Computed values

TiNbO₄ [Pca2₁, orthorhombic] ((100) in-plane biaxial strain of -3.6%, no out-of-plane cell relaxation) was studied in PBEsol (remark: doubtful), where its mean density of states in a window of roughly ±0.4 eV centred on E_F equals 0.483 states/eV per atom.

A 2D slab of InS (uniaxial Δa/a_0 = -1.2%, with a the shortest lattice vector) was studied in PBE+D3(BJ)+SOC, where its calculated band gap equals 2.0 eV.

Within PET-MAD-S 1.6 (machine-learned potential), a 2D slab of SnSe₂ is found to have an average in-plane Young's modulus of the sheet of 57.02 N/m.

Within PBEsol, ZnAl₂SiO₆ [P4/mmm, tetragonal] is found to have a cell volume per atom of 10 Å³ per atom.

Ni4Si3Ge [Pm] was studied in GFN1-xTB (tight binding) (remark: doubtful: it relaxed to a cell whose proportions differ from the given one's by over 8%), where its cell volume per atom equals 14 Å³ per atom.

rutile TiO₂ [P4₂/mnm, tetragonal] was studied in SevenNet-0+D3(BJ) (machine-learned potential), where its cell volume per atom equals 11 Å³ per atom. Experiment gives TiO2 (P42/mnm) a volume of 10.41 Å³/atom (diffraction).

Within PBE+U, NaV₂TiF₁₁ [C2/m, monoclinic] is found to have an E_form of -3.3 eV/atom.

Within r²SCAN, Hg₃Cd₃STe₅ [Pmmm, orthorhombic] (P = 6 GPa) is found to have a maximum first-shell bond length around cadmium of 3.034 Å and a ΔV/V_0 of -8.256 %.

Within PBEsol, CdPbTe2 [P3m1] is found to have a lowest Γ-point phonon frequency excluding acoustic modes (imaginary reported as negative) of 13.03 1/cm.

Within LDA, AlVO₂Se₂ [P-6m2, hexagonal] (P = 2 GPa) is found to have a net magnetic moment μ of 0.1 μ_B/atom.

Within EAM (force field), TaW₂ [Fmmm, orthorhombic] ([100] axis strained uniaxially by -1%) is found to have an elastic strain energy of 1.484 meV/atom and a longitudinal stress in uniaxial tension (+) or compression (−) of -2.888 GPa.

ZrNbN₂ [P4/mmm, tetragonal] was studied in PW91, where its cell volume per atom equals 11 Å³ per atom.

Within SevenNet-l3i5 (machine-learned potential), InLiO [P4/mmm, tetragonal] is found to have a lowest Γ-point phonon frequency excluding acoustic modes (imaginary reported as negative) of 127.0 1/cm.

Within LDA, In₄NSb₃ [Amm2, orthorhombic] is found to have a mean density of states in a window of roughly ±0.2 eV centred on E_F of 0.295 states/eV per atom.

CdI2-type HfSe₂ ([11-20] axis strained uniaxially by +0.8%) was studied in PBE+D3(BJ), where its ⟨ε_⊥⟩ equals -0.143 %.

B2 CuPd [Pm-3m] was studied in r²SCAN, where its cell volume per atom equals 13 Å³ per atom. In experiments on CuPd (Pm-3m), the volume is 13.34 Å³/atom (diffraction).

Within EAM (force field), Fe2PtNi5 [P4/mmm] is found to have a cell volume per atom of 11 Å³ per atom.

zinc-blende ZnSe [F-43m] was studied in r²SCAN, where its cell volume per atom equals 23 Å³ per atom. Measurements on ZnSe (F-43m) find a volume of 22.55 Å³/atom (diffraction).

WN [P6₃mc, hexagonal] was studied in revPBE (remark: doubtful: it includes the strain energy of another functional's geometry), where its E_form equals 0.1 eV/atom. As measured, WN (phase not stated) has a formation enthalpy of -24 kJ/mol.

layered perovskite Sr₂RuO₄ [I4/mmm, tetragonal] (biaxial ε_∥ = +3%, (100) plane) was studied in PW91 (remark: doubtful), where its maximum spin magnetic moment on a single atom equals 0.001 Bohr magnetons.

Within CHGNet 0.3.0 (machine-learned potential), cubic Laves phase CaAl₂ (P = 0.5 GPa) is found to have a lowest Γ-point phonon frequency excluding acoustic modes (imaginary reported as negative) of 107.2 1/cm.

Within PBE0@PBE, δ-H₃AlO₃ (biaxial ε_∥ = +2%, (001) plane) is found to have a calculated band gap of 8.1 eV.

Ni3Cu3In2 [R-3m] was studied in MACE-MPA-0 (machine-learned potential), where its c11 equals 208.2 GPa, its c12 equals 103.1 GPa, its c13 equals 79.04 GPa, its c33 equals 236.4 GPa and its c44 equals 24.82 GPa.

Within PBE, K₂CaC₂O₆ [R-3m, rhombohedral] (biaxial ε_∥ = -1.5%, (0001) plane) is found to have a cell volume per atom of 14 Å³ per atom. Experiment gives unstrained K2CaC2O6 (R-3m) a volume of 13.80 Å³/atom (diffraction).